Computed values

Calculations on V₄CN₃ [Cmm2, no. 35] with PET-OMat-S (machine-learned potential) yield a volume of 8.7 Å³ per atom.
Experiment gives unstrained Fe0.5Ni0.5 (alloy, Fm-3m) an ordered moment of 2.6 μB (for Fe, neutron diffraction and magnetometry). With TPSS, we obtain for tetrataenite (NiFe) (+1.2% shear strain between [001] and [100]) a density of states within about 0.2 eV of the Fermi level of 0.603 states/eV per atom, a mean Fermi velocity of 4.754 10⁵ m/s, a spin polarisation near the Fermi level of -43.42 %, a largest spin moment on one atom of 2.633 μB, an energy relative to the unstrained cell of 0.707 meV/atom and a shear stress of 1.694 GPa.
As measured, ZrO (Fm-3m) has a volume of 12.33 Å³/atom (diffraction). With BEEF-vdW, we obtain for hexagonal zirconium(II) oxide a volume of 13.2 Å³ per atom.
With SevenNet-l3i5+D3(BJ) (machine-learned potential), we obtain for InAlSe3 [C2/m] a bulk modulus of 25 GPa.
Calculations on Mg₂ZrRh₄Ge [P4/mmm, no. 123] with GGA-PBEsol yield a density of states within about 0.2 eV of the Fermi level of 0.270 states/eV per atom, a shear modulus (Hill average) of 68.71 GPa, a Young's modulus (Hill average) of 182.1 GPa, an elastic constant C11 of 262.7 GPa, an elastic constant C12 of 107.4 GPa and an elastic constant C13 of 150.2 GPa.
Calculations on gallium orthoniobate [I-4, no. 82] (+1% uniaxial strain along [110]) with evGW0@PBEsol yield a calculated band gap of 7.32 eV.
Calculations on CsScMnCl6 [P312] with MACE-MPA-0 (machine-learned potential) yield a lowest optical phonon at the zone centre (negative if imaginary) of 20.63 cm⁻¹.
Calculations on MgTiZn [P4/nmm, no. 129] with r²SCAN yield a density of 4.352 g/cm³, a mean distance to the nearest neighbour of 2.746 Å, a lattice constant a of 3.182 Å, a lattice constant c of 10.37 Å and a mean distance from the Ti site to its 13 nearest neighbours of 2.919 Å.
With r²SCAN, we obtain for Ga₃Al₃P₂Sb₄ [P3m1, no. 156] (on the lattice of Ga3Al3As2Sb4) a mean distance to the nearest neighbour of 2.544 Å and a mean distance from the P site to its 4 nearest neighbours of 2.510 Å.
Calculations on ordered In₀.₈Al₀.₂N [Imm2, no. 44] (+2.4% uniaxial strain along [010], other dimensions held) with GGA-PBEsol yield a lowest optical phonon at the zone centre (negative if imaginary) of 80.40 cm⁻¹.
With r²SCAN, we obtain for SrMgAg₂In₂ [P-3m1, no. 164] a lattice constant a of 4.758 Å, a lattice constant c of 7.614 Å, a density of 6.200 g/cm³ and a mean distance to the nearest neighbour of 2.936 Å.
Calculations on In₄AsN₂P [Cm, no. 8] with GGA-PBEsol yield a volume of 20.5 Å³ per atom.
With GGA-PBEsol, we obtain for MgCd2S2Te [P3m1] (+3% biaxial strain in the (0001) plane) a lowest optical phonon at the zone centre (negative if imaginary) of 30.92 cm⁻¹.
With r²SCAN, we obtain for CsYSe2 [R-3m] (remark: without LO-TO splitting) a top optical phonon of 205 cm⁻¹.
With AM05, we obtain for VNb [Fd-3m] (on the lattice of TaNb) a lowest optical phonon at the zone centre (negative if imaginary) of 125.5 cm⁻¹.
With WC, we obtain for Ga3AlSb2As2 [Pmm2] (remark: doubtful: the gap is so narrow that the bands may be crossed or inverted) a calculated band gap of 0.02 eV.
Calculations on SrSbBiO₆ [P312, no. 149] with SevenNet-0 (machine-learned potential) yield a volume of 15.8 Å³ per atom.
Calculations on La2Ir [Pnnm] with BLYP yield a volume of 35.1 Å³ per atom.
With revTPSS, we obtain for ZrMoN [P4/nmm] (at 8 GPa) a density of states within about 0.2 eV of the Fermi level of 0.413 states/eV per atom.
Calculations on LaAlCl₆ [Fm-3m, no. 225] with AM05 (remark: doubtful) yield a hole mass (harmonic mean over directions) of 1.855 m_e.
Calculations on Mo2N [Pmmn] with GGA-PBEsol yield an electron-phonon coupling constant λ of 0.400 and an electrons' mean free path at 300 K of 6.032 nm.
With GGA-PBEsol, we obtain for zincblende indium mononitride (+0.8% biaxial strain in the (001) plane) an energy relative to the unstrained cell of 0.645 meV/atom and a mean in-plane stress, positive in tension of 0.990 GPa.
With GGA-PBEsol, we obtain for Ba₂NCl [R-3m, no. 166] an energy of formation of -1.44 eV per atom.
Calculations on Ba2BiSbO6 [C2/m] (+3% uniaxial strain along [100]) with r2SCAN+D3(BJ)-ATM+SOC yield a calculated band gap of 1.92 eV.